First-principles data

Experimentally, Ba0.5Sr0.5TiO3 (alloy, Pm-3m) has an optical gap of 3.96 eV (film). At the HSE06 hybrid DFT level, BaSrTi2O6 (BST 50/50) in Fm-3m, No. 225 (1/1 SL) shows a computed band gap of 3.18 eV. At the LAK level, a sheet of SnSiCS (two layers, parallel, Sn over Sn) (remark: doubtful: the gap is so narrow that the bands may be crossed or inverted) shows a computed band gap of 0.03 eV. According to GW (G0W0@PBE), LaTeCl in Pnma, No. 62 has a computed band gap of 1.84 eV. Experimentally, SiO2 (P42/mnm) has an optical gap of 8.75 eV (single crystal, 290 K, optical absorption threshold). According to HSE06@PBE, stishovite (silicon dioxide) has a computed band gap of 7.15 eV. According to DFT (PBE), In2AlGaPAs3 in P3m1 (3 + 3 superlattice) has a computed band gap of 0.00 eV. According to HSE06@PBE, a sheet of GaSe (two layers, turned 180°, Se over Ga) has a computed band gap of 2.26 eV. In experiments on Au (phase not stated), the band gap is 0 eV (a metal, no gap). According to SCAN, Au in I4/mmm has a computed band gap of 0.00 eV. According to HSE06 hybrid DFT, Ba6PNBi2 in P-3m1, No. 164 (1/1 SL) has a computed band gap of 0.84 eV. Experiment gives YScO3 (amorphous) a band gap of 6.0 eV (film). At the WC level, YScO3 (yttrium orthoscandate) in P-3m1, No. 164 (2/2 SL) shows a computed band gap of 3.55 eV. According to GW (G0W0@PBEsol), Pb2SiGeC4 in P3m1, No. 156 (1/1 SL) has a computed band gap of 0.82 eV. Experiment gives MoSSe (P3m1) an optical gap of 1.68 eV (film, 1 layer, photoluminescence). According to optB88-vdW, bulk Janus 3R-MoSSe has a computed band gap of 0.84 eV. According to DFT (PBE), HfGeZr2O8 in P1 (1 + 1 superlattice) has a computed band gap of 3.93 eV.